Relaxed structures from a DFT study of N on O's site in La2O3 (Ia-3)

They can include metastable forms and reference structures, such as a clean host or a free molecule. Learned potentials proposed many of the starting structures, and made any amorphous part.

A periodic cell (La64NO95, charge +5), relaxed in r2SCAN with forces of up to 0.19 eV/Å left:
160
Lattice="-11.3787 -11.3787 0 -11.3787 0 -11.3787 0 -11.3787 -11.3787" pbc="T T T"
O -12.998 -12.837 -21.558
O -15.926 -15.494 -21.302
O -18.529 -18.219 -21.176
La -14.565 -17.061 -19.91
La -13.95 -11.37 -19.942
La -17.122 -14.229 -19.626
La -11.39 -8.51 -19.582
O -15.636 -12.57 -18.661
O -18.534 -15.905 -18.649
O -18.195 -21.131 -18.54
O -15.932 -18.623 -18.527
O -12.565 -13.012 -18.468
O -9.872 -10.189 -18.516
O -21.168 -18.529 -18.226
O -15.48 -15.591 -18.227
O -12.89 -10.004 -18.156
La -11.285 -11.532 -17.367
La -19.722 -20.117 -17.215
La -14.355 -13.978 -17.151
La -14.254 -19.584 -17.062
La -11.413 -17.059 -17.096
La -17.077 -17.048 -17.053
La -19.934 -14.538 -17.068
O -15.554 -21.287 -15.896
O -18.648 -18.495 -15.921
O -12.947 -15.429 -15.856
O -9.859 -12.784 -15.878
O -15.541 -9.936 -15.924
O -12.571 -18.596 -15.617
O -18.24 -15.462 -15.593
O -15.905 -12.991 -15.61
O -12.424 -7.344 -15.634
O -15.627 -18.219 -15.465
O -21.314 -15.919 -15.492
O -9.919 -15.924 -15.456
O -7.357 -10.147 -15.522
O -12.614 -12.101 -15.037
La -17.086 -19.894 -14.527
La -11.266 -14.387 -14.464
N -12.013 -11.077 -14.549
La -13.918 -17.061 -14.21
La -19.571 -17.013 -14.224
La -14.996 -11.402 -14.207
La -3.184 -11.372 -14.218
La -13.918 -5.676 -14.233
La -8.778 -11.486 -14.146
La -11.404 -19.902 -13.902
La -5.668 -14.25 -13.913
La -11.277 -8.253 -13.853
La -17.132 -14.27 -13.845
O -12.607 -10.583 -13.535
O -7.169 -12.56 -12.975
O -12.865 -21.584 -12.948
O -9.932 -18.22 -12.95
O -15.613 -15.896 -12.94
O -18.543 -12.519 -12.937
O -9.908 -6.753 -12.937
O -12.515 -15.495 -12.825
O -21.627 -12.966 -12.813
O -10.217 -12.964 -12.812
O -15.888 -9.783 -12.826
O -4.568 -9.795 -12.836
O -6.871 -7.248 -12.837
O -12.567 -4.156 -12.827
O -9.846 -9.877 -12.726
O -12.886 -7.306 -12.591
O -12.998 -18.519 -12.545
O -18.673 -15.58 -12.519
O -7.271 -15.612 -12.538
O -15.561 -12.839 -12.498
O -4.121 -12.849 -12.545
La -8.561 -19.588 -11.379
La -5.716 -17.058 -11.389
La -14.228 -14.559 -11.359
La -19.952 -13.881 -11.368
La -5.679 -11.379 -11.367
La -0.03 -11.357 -11.374
La -2.868 -8.848 -11.383
La -8.506 -8.186 -11.359
La -5.69 -5.685 -11.351
La -14.243 -3.166 -11.377
La -11.405 -17.105 -11.349
La -8.508 -13.962 -11.343
La -17.146 -11.386 -11.303
La -14.321 -8.803 -11.28
La -11.384 -5.646 -11.312
La -11.26 -11.43 -11.238
O -12.919 -12.81 -10.269
O -9.807 -15.608 -10.211
O -18.675 -9.913 -10.186
O -7.312 -9.921 -10.249
O -15.456 -7.156 -10.233
O -4.132 -7.151 -10.204
O -9.829 -4.217 -10.201
O -12.549 -9.785 -10.042
O -10.229 -18.666 -9.894
O -15.911 -15.47 -9.906
O -6.881 -12.975 -9.93
O -18.266 -12.947 -9.888
O -1.197 -9.789 -9.877
O -10.224 -7.277 -9.921
O -12.864 -15.896 -9.781
O -9.928 -12.533 -9.792
O -15.614 -10.177 -9.795
O -4.254 -10.226 -9.779
O -7.176 -6.856 -9.792
O -12.86 -4.534 -9.785
O -9.953 -1.132 -9.718
La -17.082 -8.501 -8.861
La -5.703 -8.523 -8.855
La -11.394 -2.868 -8.878
La -11.405 -14.254 -8.841
La -8.858 -17.055 -8.544
La -19.576 -11.395 -8.54
La -13.913 -11.389 -8.53
La -8.221 -11.354 -8.529
La -8.872 -5.691 -8.518
La -3.188 -5.696 -8.525
La -11.402 -8.522 -8.209
La -5.691 -2.857 -8.198
O -15.63 -12.517 -7.272
O -9.95 -10.203 -7.299
O -1.474 -6.891 -7.277
O -12.868 -6.831 -7.274
O -7.168 -4.526 -7.258
O -10.226 -15.48 -7.159
O -12.572 -12.963 -7.17
O -6.885 -9.795 -7.162
O -4.52 -7.306 -7.139
O -10.223 -4.075 -7.136
O -7.304 -12.834 -6.875
O -12.999 -9.909 -6.891
O -9.848 -7.136 -6.845
O -4.122 -4.227 -6.85
O -7.307 -1.452 -6.831
La -5.775 -11.365 -5.755
La -11.39 -17.029 -5.722
La -14.236 -13.895 -5.685
La -11.4 -11.381 -5.688
La -8.58 -8.852 -5.69
La -2.842 -8.23 -5.695
La -5.683 -5.693 -5.7
La -8.509 -3.19 -5.695
La -5.688 -0.025 -5.681
O -9.823 -12.845 -4.521
O -7.278 -7.158 -4.53
O -1.621 -4.255 -4.513
O -10.244 -9.789 -4.234
O -6.856 -4.115 -4.228
O -4.56 -1.574 -4.232
O -12.863 -12.548 -4.107
O -7.161 -10.224 -4.11
O -4.195 -6.872 -4.121
La -11.397 -14.223 -3.161
La -5.743 -8.486 -3.204
La -8.891 -11.373 -2.839
La -8.202 -5.712 -2.836
O -4.222 -4.557 -1.602
O -6.858 -7.281 -1.467
O -9.825 -9.908 -1.155

A periodic cell (La64NO95, charge +4, atomic moments summing to 0.8 μB), relaxed in r2SCAN with forces of up to 0.16 eV/Å left:
160
Lattice="-11.3787 -11.3787 0 -11.3787 0 -11.3787 0 -11.3787 -11.3787" pbc="T T T"
O -12.993 -12.842 -21.558
O -15.92 -15.5 -21.303
O -18.524 -18.223 -21.177
La -14.557 -17.065 -19.912
La -13.942 -11.368 -19.937
La -17.108 -14.229 -19.618
La -11.387 -8.519 -19.576
O -15.626 -12.568 -18.657
O -18.528 -15.908 -18.65
O -18.198 -21.135 -18.541
O -15.93 -18.628 -18.531
O -12.551 -12.991 -18.453
O -9.887 -10.194 -18.481
O -21.164 -18.531 -18.223
O -15.467 -15.589 -18.224
O -12.916 -9.979 -18.188
La -11.343 -11.493 -17.267
La -19.728 -20.128 -17.208
La -14.25 -19.584 -17.063
La -11.405 -17.057 -17.085
La -17.068 -17.045 -17.052
La -19.928 -14.539 -17.07
La -14.335 -13.965 -17.13
O -15.553 -21.29 -15.9
O -18.644 -18.495 -15.924
O -12.952 -15.458 -15.862
O -9.824 -12.799 -15.894
O -15.551 -9.925 -15.935
O -12.569 -18.606 -15.615
O -18.238 -15.465 -15.596
O -15.895 -12.988 -15.607
O -12.428 -7.34 -15.626
O -15.624 -18.225 -15.466
O -21.31 -15.908 -15.49
O -9.918 -15.914 -15.468
O -7.355 -10.151 -15.517
O -12.627 -12.146 -15.062
N -11.97 -11.049 -14.56
La -17.088 -19.898 -14.53
La -11.29 -14.339 -14.466
La -13.914 -17.058 -14.211
La -19.581 -17.024 -14.224
La -14.903 -11.391 -14.215
La -3.185 -11.372 -14.221
La -13.907 -5.68 -14.236
La -8.8 -11.497 -14.141
La -11.4 -19.902 -13.902
La -17.121 -14.256 -13.852
La -5.667 -14.251 -13.909
La -11.334 -8.34 -13.845
O -12.614 -10.592 -13.446
O -12.864 -21.586 -12.953
O -9.93 -18.222 -12.953
O -7.156 -12.56 -12.978
O -9.923 -6.797 -12.961
O -15.615 -15.898 -12.947
O -18.552 -12.522 -12.941
O -12.523 -15.493 -12.825
O -21.628 -12.966 -12.82
O -10.167 -13.012 -12.79
O -15.887 -9.782 -12.831
O -4.562 -9.793 -12.839
O -6.869 -7.249 -12.843
O -12.557 -4.151 -12.833
O -9.808 -9.889 -12.685
O -12.902 -7.291 -12.584
O -12.992 -18.522 -12.544
O -18.677 -15.585 -12.524
O -7.258 -15.622 -12.542
O -4.109 -12.85 -12.545
O -15.563 -12.839 -12.5
La -8.557 -19.589 -11.381
La -11.402 -17.1 -11.353
La -14.231 -14.553 -11.368
La -19.949 -13.882 -11.371
La -5.679 -11.382 -11.369
La -0.03 -11.362 -11.378
La -2.864 -8.85 -11.382
La -8.513 -8.196 -11.372
La -5.693 -5.685 -11.358
La -14.235 -3.173 -11.378
La -8.498 -13.967 -11.335
La -17.138 -11.386 -11.322
La -11.281 -11.443 -11.284
La -14.308 -8.824 -11.299
La -11.376 -5.657 -11.332
O -12.927 -12.822 -10.254
O -9.802 -15.621 -10.208
O -18.679 -9.916 -10.184
O -7.3 -9.921 -10.245
O -15.449 -7.168 -10.235
O -4.127 -7.151 -10.209
O -9.828 -4.217 -10.207
O -12.543 -9.795 -10.036
O -10.225 -18.67 -9.896
O -15.912 -15.473 -9.91
O -6.857 -12.966 -9.919
O -18.267 -12.945 -9.89
O -1.186 -9.79 -9.886
O -10.224 -7.276 -9.926
O -12.86 -15.901 -9.784
O -9.918 -12.548 -9.795
O -15.612 -10.19 -9.799
O -4.246 -10.224 -9.784
O -7.172 -6.854 -9.794
O -12.852 -4.538 -9.789
O -9.95 -1.136 -9.734
La -17.076 -8.51 -8.869
La -5.703 -8.524 -8.858
La -11.392 -2.862 -8.87
La -11.396 -14.252 -8.848
La -8.857 -17.061 -8.544
La -19.59 -11.397 -8.533
La -13.907 -11.39 -8.533
La -8.22 -11.363 -8.536
La -8.869 -5.691 -8.524
La -3.183 -5.696 -8.529
La -11.398 -8.524 -8.213
La -5.692 -2.855 -8.202
O -15.627 -12.518 -7.268
O -9.946 -10.206 -7.298
O -1.466 -6.885 -7.276
O -12.865 -6.836 -7.272
O -7.163 -4.529 -7.266
O -10.221 -15.485 -7.157
O -12.566 -12.965 -7.168
O -6.882 -9.795 -7.162
O -4.521 -7.299 -7.142
O -10.226 -4.085 -7.144
O -7.298 -12.838 -6.873
O -12.994 -9.909 -6.888
O -4.117 -4.226 -6.851
O -9.84 -7.139 -6.85
O -7.295 -1.453 -6.843
La -11.384 -17.034 -5.715
La -14.234 -13.894 -5.689
La -11.397 -11.379 -5.692
La -5.763 -11.366 -5.742
La -8.576 -8.855 -5.694
La -2.846 -8.229 -5.693
La -5.685 -5.691 -5.7
La -8.52 -3.186 -5.695
La -5.695 -0.03 -5.677
O -9.821 -12.843 -4.527
O -7.279 -7.156 -4.535
O -1.615 -4.251 -4.519
O -10.246 -9.789 -4.235
O -6.853 -4.112 -4.229
O -4.556 -1.576 -4.232
O -12.862 -12.543 -4.109
O -7.169 -10.223 -4.112
O -4.196 -6.866 -4.117
La -11.395 -14.219 -3.166
La -5.737 -8.496 -3.204
La -8.891 -11.373 -2.844
La -8.208 -5.706 -2.844
O -4.213 -4.558 -1.6
O -6.857 -7.284 -1.468
O -9.822 -9.911 -1.157
La -5.706 -5.69 -0.017

A periodic cell (La64NO95, charge +5), relaxed in r2SCAN with forces of up to 0.27 eV/Å left:
160
Lattice="-11.3787 -11.3787 0 -11.3787 0 -11.3787 0 -11.3787 -11.3787" pbc="T T T"
La -11.377 -11.384 -22.745
O -12.974 -12.83 -21.545
O -15.899 -15.494 -21.277
O -18.492 -18.213 -21.161
La -14.53 -17.073 -19.876
La -13.954 -11.412 -19.922
La -17.047 -14.222 -19.573
La -11.47 -8.609 -19.624
O -18.523 -15.916 -18.647
O -15.598 -12.55 -18.626
O -18.121 -21.189 -18.535
O -15.908 -18.65 -18.505
O -12.518 -12.946 -18.494
O -9.881 -10.089 -18.521
O -15.472 -15.604 -18.203
O -12.969 -9.932 -18.208
La -19.892 -14.548 -17.051
La -11.447 -11.505 -17.149
La -8.232 -8.949 -17.129
O -10.449 -7.548 -17.074
La -14.218 -19.6 -17.039
La -11.376 -17.073 -17.032
La -17.029 -17.047 -17.047
La -14.251 -13.922 -17.025
La -17.108 -11.412 -17.036
N -11.165 -8.286 -16.327
O -18.691 -18.532 -15.999
O -15.529 -21.307 -15.868
O -12.959 -15.591 -15.859
O -9.787 -12.706 -15.879
O -15.506 -9.934 -15.922
O -12.193 -7.675 -15.854
O -12.544 -18.651 -15.571
O -21.429 -15.956 -15.578
O -18.28 -15.496 -15.589
O -15.903 -12.985 -15.579
O -12.819 -12.496 -15.494
O -7.285 -10.198 -15.505
O -15.623 -18.244 -15.44
O -9.905 -15.864 -15.438
La -17.045 -19.897 -14.509
La -11.387 -14.235 -14.518
La -19.633 -17.066 -14.246
La -13.896 -17.078 -14.197
La -14.571 -11.397 -14.209
La -3.162 -11.371 -14.187
La -8.759 -11.526 -14.101
La -13.97 -5.621 -14.086
La -11.37 -19.918 -13.871
La -17.087 -14.232 -13.877
La -5.662 -14.242 -13.87
La -11.394 -8.544 -13.546
O -7.127 -12.556 -12.955
O -12.846 -21.588 -12.926
O -9.908 -18.238 -12.879
O -15.612 -15.904 -12.946
O -18.533 -12.551 -12.927
O -12.824 -10.243 -12.914
O -6.887 -7.25 -12.876
O -9.943 -6.85 -12.916
O -12.516 -15.49 -12.801
O -21.613 -12.974 -12.797
O -10.16 -12.983 -12.815
O -15.894 -9.816 -12.825
O -4.55 -9.781 -12.824
O -12.566 -4.113 -12.789
O -18.704 -15.621 -12.561
O -9.79 -9.919 -12.639
O -12.933 -7.192 -12.555
O -12.951 -18.527 -12.493
O -7.229 -15.617 -12.506
O -15.478 -12.851 -12.526
O -4.099 -12.842 -12.511
La -17.09 -17.056 -11.393
La -11.402 -17.084 -11.362
La -14.24 -14.56 -11.375
La -19.907 -13.903 -11.361
La -17.067 -11.4 -11.368
La -2.865 -8.845 -11.378
La -17.042 -5.713 -11.355
La -8.517 -19.608 -11.344
La -8.486 -13.917 -11.343
La -11.378 -11.437 -11.324
La -5.658 -11.381 -11.332
La -14.251 -8.917 -11.32
La -8.497 -8.179 -11.338
La -11.357 -5.639 -11.291
La -14.221 -3.141 -11.307
O -9.744 -15.612 -10.237
O -12.941 -12.854 -10.203
O -18.628 -9.918 -10.183
O -7.288 -9.921 -10.228
O -15.443 -7.168 -10.208
O -4.133 -7.152 -10.218
O -9.794 -4.221 -10.172
O -15.919 -15.497 -9.904
O -18.24 -12.963 -9.883
O -6.83 -12.968 -9.9
O -12.511 -9.827 -9.905
O -1.169 -9.773 -9.87
O -10.219 -7.278 -9.902
O -12.835 -15.924 -9.753
O -9.906 -12.557 -9.787
O -15.571 -10.239 -9.773
O -4.23 -10.217 -9.773
O -7.171 -6.848 -9.802
O -12.827 -4.513 -9.753
O -10.148 -18.629 -9.689
O -9.92 -1.133 -9.743
La -11.39 -14.203 -8.892
La -17.005 -8.533 -8.871
La -5.729 -8.538 -8.871
La -11.353 -2.854 -8.832
La -8.742 -16.936 -8.69
La -3.213 -5.68 -8.565
La -19.567 -11.401 -8.548
La -13.877 -11.39 -8.5
La -8.204 -11.378 -8.508
La -8.852 -5.694 -8.48
La -11.367 -8.543 -8.171
La -5.693 -2.857 -8.195
O -10.171 -15.559 -7.217
O -15.598 -12.546 -7.238
O -9.904 -10.229 -7.239
O -4.574 -7.282 -7.16
O -12.837 -6.862 -7.232
O -1.444 -6.87 -7.206
O -7.138 -4.526 -7.217
O -12.506 -13.064 -7.108
O -6.839 -9.809 -7.134
O -10.201 -4.084 -7.108
O -7.284 -12.863 -6.836
O -12.966 -9.95 -6.821
O -9.786 -7.149 -6.816
O -4.07 -4.236 -6.839
O -7.272 -1.452 -6.836
La -11.622 -16.629 -5.848
La -3.044 -8.291 -5.803
La -14.261 -13.86 -5.661
La -11.355 -11.387 -5.655
La -8.521 -8.86 -5.659
La -8.522 -3.164 -5.659
La -5.636 -0.065 -5.675
La -5.686 -5.656 -5.65
O -9.794 -12.879 -4.481
O -7.223 -7.137 -4.485
O -1.704 -4.242 -4.434
O -10.208 -9.809 -4.196
O -6.832 -4.097 -4.192
O -4.54 -1.583 -4.196
O -12.839 -12.557 -4.064
O -7.145 -10.212 -4.063
O -4.066 -6.897 -4.118
La -11.385 -14.188 -3.1
La -5.689 -8.545 -3.139
La -8.853 -11.376 -2.814
La -8.203 -5.693 -2.802
O -4.2 -4.548 -1.569
O -6.843 -7.296 -1.427
O -9.792 -9.921 -1.11

A periodic cell (La32NO47, charge +5), relaxed in r2SCAN with forces of up to 0.81 eV/Å left:
80
Lattice="0 0 -11.3787 0 11.3787 0 11.3787 0 0" pbc="T T T"
La 2.916 3.177 -11.361
La 8.505 2.483 -11.339
La 0.017 5.726 -11.343
La 2.883 8.806 -11.336
La 0.028 11.319 -11.315
O 4.11 1.45 -10.237
O 7.286 4.209 -10.235
O 1.591 7.135 -10.193
O 9.764 9.89 -10.241
O 1.167 4.077 -9.904
O 6.856 7.266 -9.928
O 4.537 9.806 -9.918
O 7.151 1.125 -9.82
O 4.221 4.531 -9.815
O 9.929 6.827 -9.782
O 10.174 1.511 -9.715
O 1.458 10.206 -9.744
La 5.67 2.841 -8.926
La 0.004 8.504 -8.907
La 8.755 11.225 -8.69
La 2.583 5.713 -8.552
La 8.193 5.704 -8.57
La 3.196 11.365 -8.56
La 0.1 2.904 -8.25
La 5.694 8.54 -8.232
O 4.231 6.876 -7.263
O 4.569 1.614 -7.153
O 6.699 4.17 -7.209
O 9.856 4.362 -7.222
O 10.183 9.833 -7.205
O 7.142 10.23 -7.246
O 1.462 1.182 -7.133
O 1.144 7.358 -7.139
O 1.581 4.283 -6.852
O 7.293 7.162 -6.864
O 4.079 9.924 -6.861
La 3.022 2.617 -5.815
La 8.161 3.217 -5.801
La 0.032 5.857 -5.824
La 0.195 10.96 -5.835
O 10.421 1.87 -5.696
La 5.673 5.789 -5.682
La 2.907 8.202 -5.676
La 8.499 8.844 -5.681
La 5.644 11.314 -5.667
N 11.09 2.544 -4.854
O 7.237 1.442 -4.606
O 10.54 3.634 -4.508
O 4.158 4.252 -4.539
O 9.782 7.058 -4.502
O 1.668 9.927 -4.449
O 7.258 4.482 -4.158
O 4.525 7.298 -4.211
O 6.884 9.797 -4.218
O 10.023 10.206 -4.181
O 4.046 1.226 -4.112
O 1.429 6.827 -4.147
La 5.655 2.831 -3.142
La 0.011 8.487 -3.112
La 8.25 0.002 -2.862
La 3.174 5.697 -2.843
La 8.808 5.75 -2.772
La 2.632 11.251 -2.708
La 5.717 8.524 -2.519
La 0.038 2.833 -2.168
O 7.176 6.825 -1.622
O 4.247 10.19 -1.584
O 9.962 1.151 -1.486
O 6.883 1.572 -1.495
O 4.539 4.1 -1.477
O 1.47 4.518 -1.534
O 10.196 7.245 -1.453
O 1.186 9.759 -1.405
O 1.597 1.441 -1.198
O 9.841 4.182 -1.206
O 4.12 7.14 -1.168
O 7.31 9.922 -1.197
La 5.691 5.688 -0.005
La 8.507 8.197 -0.01
La 5.712 11.36 -0.016

A periodic cell (La64NO95, charge +5), relaxed in r2SCAN with forces of up to 0.41 eV/Å left:
160
Lattice="-11.3787 -11.3787 0 -11.3787 0 -11.3787 0 -11.3787 -11.3787" pbc="T T T"
La -22.738 -22.737 -22.748
La -17.08 -17.08 -22.725
O -13.012 -12.847 -21.624
O -15.917 -15.484 -21.291
O -18.522 -18.224 -21.162
La -14.016 -11.52 -20.084
La -14.545 -17.07 -19.887
La -17.079 -14.23 -19.58
La -11.286 -8.461 -19.629
O -18.527 -15.897 -18.635
O -12.578 -12.885 -18.587
O -15.607 -12.532 -18.647
O -18.218 -21.119 -18.52
O -15.911 -18.637 -18.514
O -9.937 -10.19 -18.518
O -21.195 -18.49 -18.212
O -15.471 -15.587 -18.216
La -19.758 -20.145 -17.172
La -11.187 -11.788 -17.209
O -12.315 -9.481 -17.068
La -14.236 -19.589 -17.041
La -11.404 -17.059 -17.037
La -17.032 -17.037 -17.041
La -19.88 -14.515 -17.041
La -14.255 -13.903 -17.046
La -5.707 -11.396 -17.031
N -11.635 -8.809 -16.236
O -15.46 -9.913 -16.002
O -15.551 -21.301 -15.871
O -18.647 -18.502 -15.923
O -12.972 -15.571 -15.861
O -12.198 -7.719 -15.869
O -9.709 -12.804 -15.824
O -12.556 -18.635 -15.579
O -18.233 -15.459 -15.586
O -15.866 -12.949 -15.594
O -12.733 -12.489 -15.567
O -21.331 -15.935 -15.527
O -7.359 -10.152 -15.492
O -15.62 -18.235 -15.445
O -9.927 -15.879 -15.446
La -17.08 -19.89 -14.522
La -11.385 -14.261 -14.479
La -13.912 -17.073 -14.195
La -19.579 -17.031 -14.222
La -14.52 -11.371 -14.245
La -3.177 -11.367 -14.19
La -8.754 -11.496 -14.069
La -13.954 -5.59 -14.137
La -11.391 -19.904 -13.88
La -17.059 -14.202 -13.883
La -5.688 -14.229 -13.875
La -11.353 -8.53 -13.532
O -12.853 -21.582 -12.886
O -9.918 -18.231 -12.932
O -15.611 -15.883 -12.94
O -7.148 -12.554 -12.941
O -18.532 -12.528 -12.946
O -12.808 -10.226 -12.921
O -15.877 -9.804 -12.875
O -9.922 -6.831 -12.919
O -12.535 -15.476 -12.803
O -21.626 -12.956 -12.804
O -10.18 -12.984 -12.786
O -4.543 -9.774 -12.813
O -6.864 -7.235 -12.837
O -12.58 -4.114 -12.835
O -15.444 -12.815 -12.56
O -9.78 -9.911 -12.588
O -12.935 -7.171 -12.596
O -12.968 -18.527 -12.496
O -18.669 -15.579 -12.538
O -7.259 -15.613 -12.513
O -4.127 -12.839 -12.515
La -8.52 -19.597 -11.383
La -11.388 -17.063 -11.37
La -17.078 -17.03 -11.381
La -14.236 -14.534 -11.37
La -19.899 -13.875 -11.376
La -17.058 -11.381 -11.389
La -5.698 -11.37 -11.357
La -2.864 -8.835 -11.355
La -14.255 -3.176 -11.363
La -8.523 -13.946 -11.302
La -11.389 -11.433 -11.298
La -14.259 -8.894 -11.334
La -8.496 -8.157 -11.335
La -11.365 -5.632 -11.324
O -9.788 -15.623 -10.182
O -12.962 -12.838 -10.189
O -18.637 -9.909 -10.21
O -7.305 -9.905 -10.223
O -15.465 -7.154 -10.22
O -4.138 -7.141 -10.206
O -9.809 -4.205 -10.199
O -10.21 -18.673 -9.875
O -15.911 -15.464 -9.896
O -6.85 -12.955 -9.898
O -18.231 -12.934 -9.9
O -12.532 -9.797 -9.907
O -10.237 -7.251 -9.913
O -12.847 -15.924 -9.752
O -9.924 -12.555 -9.761
O -15.594 -10.217 -9.797
O -4.259 -10.229 -9.788
O -7.191 -6.823 -9.79
O -12.843 -4.517 -9.793
O -1.226 -9.83 -9.697
O -9.931 -1.13 -9.745
La -17.037 -8.522 -8.867
La -5.758 -8.524 -8.889
La -11.367 -2.866 -8.893
La -11.405 -14.208 -8.85
La -19.562 -11.373 -8.557
La -3.212 -5.653 -8.564
La -8.801 -17.031 -8.549
La -13.907 -11.373 -8.49
La -8.223 -11.371 -8.509
La -8.88 -5.676 -8.504
La -11.387 -8.524 -8.178
La -5.695 -2.813 -8.196
O -10.208 -15.454 -7.151
O -15.634 -12.514 -7.217
O -9.919 -10.205 -7.244
O -4.684 -7.205 -7.19
O -1.525 -7.003 -7.218
O -12.85 -6.841 -7.241
O -7.175 -4.496 -7.248
O -12.563 -12.985 -7.12
O -6.843 -9.79 -7.136
O -10.257 -4.01 -7.113
O -7.279 -12.837 -6.839
O -12.972 -9.917 -6.826
O -9.794 -7.116 -6.827
O -4.117 -4.214 -6.841
O -7.316 -1.434 -6.839
La -11.339 -16.887 -5.816
La -3.198 -8.119 -5.786
La -14.249 -13.883 -5.665
La -11.382 -11.373 -5.668
La -5.735 -11.399 -5.676
La -8.543 -8.842 -5.67
La -5.761 -5.604 -5.681
La -8.514 -3.192 -5.667
O -9.803 -12.851 -4.491
O -7.246 -7.13 -4.493
O -1.609 -4.333 -4.514
O -10.22 -9.792 -4.205
O -4.126 -6.861 -4.154
O -6.858 -4.084 -4.199
O -4.561 -1.572 -4.196
O -12.855 -12.568 -4.068
O -7.144 -10.198 -4.071
La -11.377 -14.205 -3.149
La -5.723 -8.54 -3.138
La -8.871 -11.367 -2.829
La -8.224 -5.688 -2.811
O -4.217 -4.548 -1.604
O -6.838 -7.288 -1.452
O -9.81 -9.916 -1.125

A periodic cell (La32NO47, charge +5), relaxed in HSE06 with forces of up to 0.32 eV/Å left:
80
Lattice="0 0 -11.3787 0 11.3787 0 11.3787 0 0" pbc="T T T"
La 2.895 3.206 -11.369
La 5.71 5.716 -11.376
La 5.668 0.007 -11.301
La 8.459 2.605 -11.288
La 0.015 5.718 -11.289
La 2.882 8.822 -11.349
La 0.143 11.348 -11.233
O 4.095 1.474 -10.228
O 7.323 4.236 -10.228
O 1.582 7.174 -10.197
O 9.854 9.966 -10.237
O 10.213 1.605 -10.016
O 1.196 4.111 -9.91
O 6.877 7.286 -9.929
O 4.505 9.818 -9.915
O 7.164 1.215 -9.792
O 4.251 4.544 -9.811
O 9.923 6.873 -9.782
O 1.455 10.269 -9.735
La 5.708 2.903 -8.867
La 0.003 8.492 -8.867
La 3.216 0.017 -8.553
La 8.84 0.019 -8.577
La 2.555 5.715 -8.536
La 8.223 5.705 -8.535
La 5.674 8.529 -8.256
La 0.015 2.902 -8.214
O 9.927 4.519 -7.281
O 4.251 6.876 -7.266
O 7.139 10.217 -7.299
O 1.522 1.219 -7.177
O 4.571 1.633 -7.189
O 6.883 4.124 -7.152
O 1.192 7.313 -7.152
O 10.206 9.767 -7.117
O 1.583 4.259 -6.855
O 7.307 7.188 -6.866
O 4.094 9.946 -6.874
O 9.882 1.397 -6.846
La 0.125 11.241 -6.028
La 3.05 2.658 -5.856
La 5.653 0 -5.763
La 0.007 5.745 -5.752
La 8.431 8.795 -5.79
La 8.549 3.172 -5.698
La 5.732 5.723 -5.7
La 2.889 8.216 -5.708
O 4.163 4.271 -4.565
O 7.161 1.469 -4.54
O 9.822 7.321 -4.468
O 1.523 9.992 -4.505
O 10.333 4.116 -4.262
O 6.87 9.802 -4.253
O 4.038 1.252 -4.173
O 4.554 7.298 -4.23
O 7.206 4.537 -4.121
O 1.493 6.839 -4.095
O 10.168 10.724 -3.694
N 10.742 0.351 -3.218
La 5.661 2.927 -3.2
La 0.152 8.368 -3.085
La 3.25 5.735 -2.852
La 8.864 5.736 -2.861
La 7.778 0.003 -2.833
La 2.607 11.293 -2.771
La 0.121 3.187 -2.476
La 5.687 8.474 -2.495
O 10.178 0.839 -2.22
O 1.504 4.665 -1.552
O 7.195 6.85 -1.589
O 4.241 10.237 -1.589
O 4.544 4.14 -1.476
O 1.539 1.53 -1.36
O 6.878 1.607 -1.45
O 10.258 7.226 -1.45
O 1.194 9.798 -1.411
O 9.882 4.109 -1.218
O 4.142 7.182 -1.153
O 7.212 9.922 -1.141
La 8.555 8.218 0.001

A periodic cell (La32NO47, charge +4, net moment 1 μB), relaxed in HSE06 with forces of up to 0.31 eV/Å left:
80
Lattice="0 0 -11.3787 0 11.3787 0 11.3787 0 0" pbc="T T T"
La 5.666 0.015 -11.331
La 8.467 2.593 -11.304
La 0.022 5.719 -11.317
La 2.889 8.827 -11.344
La 0.11 11.341 -11.293
O 4.096 1.48 -10.218
O 7.325 4.233 -10.237
O 1.583 7.17 -10.202
O 9.842 9.953 -10.225
O 10.221 1.601 -10.021
O 1.19 4.113 -9.913
O 6.874 7.285 -9.93
O 4.521 9.833 -9.91
O 7.165 1.208 -9.804
O 4.253 4.548 -9.811
O 9.929 6.875 -9.789
O 1.462 10.265 -9.759
La 5.709 2.9 -8.878
La 0.014 8.513 -8.87
La 3.199 0.013 -8.55
La 8.848 0.023 -8.577
La 2.549 5.717 -8.54
La 8.226 5.707 -8.543
La 0.011 2.895 -8.21
La 5.68 8.538 -8.248
O 9.928 4.527 -7.281
O 4.256 6.875 -7.273
O 7.147 10.225 -7.291
O 4.57 1.635 -7.189
O 6.879 4.132 -7.156
O 1.185 7.306 -7.156
O 1.501 1.217 -7.134
O 10.219 9.791 -7.099
O 9.848 1.428 -6.873
O 1.589 4.255 -6.858
O 7.316 7.194 -6.864
O 4.104 9.948 -6.881
La 3.045 2.648 -5.854
La 0.052 11.289 -5.915
La 8.446 8.811 -5.772
La 5.656 -0.001 -5.746
La 8.543 3.176 -5.703
La 0.015 5.742 -5.736
La 5.729 5.731 -5.697
La 2.878 8.223 -5.71
O 7.16 1.48 -4.552
O 4.155 4.276 -4.566
O 9.818 7.293 -4.486
O 1.568 9.979 -4.528
O 10.328 4.107 -4.257
O 6.884 9.807 -4.251
O 4.033 1.251 -4.168
O 4.55 7.303 -4.231
O 7.204 4.538 -4.118
O 1.484 6.868 -4.102
O 10.163 10.656 -3.703
N 10.815 0.36 -3.202
La 5.661 2.916 -3.202
La 0.114 8.44 -3.098
La 3.222 5.734 -2.855
La 8.875 5.737 -2.862
La 7.889 0.016 -2.845
La 2.581 11.287 -2.768
La 0.053 3.085 -2.471
La 5.697 8.494 -2.499
O 10.175 0.819 -2.106
O 1.479 4.609 -1.582
O 7.196 6.853 -1.595
O 4.239 10.235 -1.596
O 6.89 1.615 -1.463
O 4.54 4.14 -1.483
O 10.251 7.243 -1.455
O 1.228 9.759 -1.403
O 1.581 1.517 -1.306
O 9.867 4.123 -1.214
O 4.141 7.175 -1.163
O 7.221 9.93 -1.146
La 2.882 3.204 -0.005
La 5.705 5.715 -0.008
La 8.548 8.222 -0.003
